Computed values

| crystal | symmetry | system | method | remark | result | observed |
|---|---|---|---|---|---|---|
| CMo2NTi2 | I-4m2 | - | PBE | - | electronic DOS in a window of about ±0.4 eV centered on the Fermi energy 0.716 states/eV per atom | - |
| LaLuO3 | Pnma | (100) surface, 6.0 Å film | PBE+D3(BJ) | - | IP 5.09 eV | - |
| SeSn3Te2(11-20) surface | P-3m1 | 6.6 Å thick layer | PBEsol | - | average nearest-neighbour interatomic distance 2.966 Å; z_max − z_min of the slab's atomic positions 4.236 Å; minimum nearest-neighbour distance 2.841 Å | - |
| BaAu5 | P6/mmm | neutral C interstitial, 36-atom cell | LDA | - | electronic DOS in a window of about ±0.4 eV centered on the Fermi energy 0.371 states/eV per atom | - |
| O4SiSn | P2 | N replacing O (N_{O}) (site 5 of 6), 8.33% N substitution | r²SCAN | - | net magnetic moment of the simulation cell (spin only) 1 μ_B; highest spin magnetic moment among all atomic sites 0.578 μ_B | - |
| rutile-type Br2Ca(001) surface | P4_2/mnm | 11.0 Å thick layer | r²SCAN | - | surface energy per unit area 0.38 J/m2 | - |
| Si | - | - | r²SCAN | - | volume 20.1 Å³/atom | volume 20.02 Å³/atom (300 K, diffraction) |
| orthorhombic Cu2GeSe3 | Imm2 | - | PBE | - | electronic DOS in a window of about ±0.2 eV centered on the Fermi energy 0.176 states/eV per atom | - |
| NbO8Sn2V | Immm | - | SevenNet-0 (machine-learned potential) | - | volume 12.1 Å³/atom | - |
| InAlSb2 | P3m1 | (11-20) surface, 8.9 Å film | HSE06@PBE | - | conduction band minimum below the vacuum level 3.66 eV | - |
| B2 AlCo | - | neutral antisite Co on the Al sublattice (Co_{Al}), 32-atom simulation cell | PBE | - | electronic DOS in a window of about ±0.4 eV centered on the Fermi energy 0.602 states/eV per atom; spin polarisation near the Fermi level -10.43 %; highest spin magnetic moment among all atomic sites 1.536 μ_B | - |
| MgO4Zn3 | Pmm2 | P replacing O (P_{O}) (next to 1 Mg and 3 Zn), 1 in every 16 substituted | r2SCAN+D4 | - | net magnetic moment of the simulation cell (spin only) 1 μ_B; highest spin magnetic moment among all atomic sites 0.318 μ_B | - |
| VF2 | P42/mnm | (001) surface, 6.5 Å film | PW91 | doubtful: it includes the strain energy of another functional's geometry | surface energy per unit area 0.97 J/m2 | - |
| C7Ge5 | Cm | - | PBEsol | - | formation enthalpy 0.77 eV/atom | - |
| orthorhombic PdS2(010) surface | Pbca | 11.2 Å thick layer | PBE | doubtful | electronic DOS in a window of about ±0.2 eV centered on the Fermi energy 0.189 states/eV per atom | - |
| InN(10-10) surface | - | 9.2 Å thick layer | HSEsol | - | calculated lowest direct band-gap energy E_dir 0.974 eV | bulk InN (P63mc): band gap 0.7 eV (300 K, direct) |
| InN5Sc4(010) surface | Immm | 6.8 Å thick layer | PBE | - | surface energy per unit area 1.05 J/m2 | - |
| Ag3AsCa3Sb2 | P-62m | - | PET-OMAD-S+D3(BJ) (machine-learned potential) | - | volume 21.6 Å³/atom | - |
| BrCl2K3 | P-6m2 | neutral vacancy on the K sublattice (V_{K}) (next to 3 Br and 3 Cl), 24-atom simulation cell | PW91 | - | calculated largest eigenvalue gap in the neighborhood of the Fermi level 4.696 eV; calculated highest occupied to lowest unoccupied eigenvalue gap 0.000 eV | - |
| C3Nb4Ta2 | Cm | - | LDA | - | length of lattice vector a 11.18 Å; unit cell dimension b 3.086 Å; length of lattice vector c 7.261 Å | - |
| GeN4Si2 | P2_1/m | C replacing N (C_{N}) (site 2 of 4), 1 in every 16 substituted | LDA | - | net magnetic moment of the simulation cell (spin only) 1 μ_B; highest spin magnetic moment among all atomic sites 0.730 μ_B | - |
| Cd2Zr(110) surface | I4/mmm | 8.8 Å thick layer | PBEsol | - | average nearest-neighbour interatomic distance 2.994 Å; z_max − z_min of the slab's atomic positions 6.651 Å; minimum nearest-neighbour distance 2.973 Å | - |
| A15 AlV3 | - | Cd replacing Al (Cd_{Al}), 1 in every 8 substituted | TPSS | doubtful | net magnetic moment of the simulation cell (spin only) 0.032 μ_B | - |
| Ba2HfO6Pb | P4/mmm | - | PBE | - | length of lattice vector a 4.271 Å; length of lattice vector c 8.524 Å; crystal density 8.076 g cm⁻³; average nearest-neighbour interatomic distance 2.288 Å; mean Pb–neighbor distance (6 nearest neighbors) 2.155 Å | - |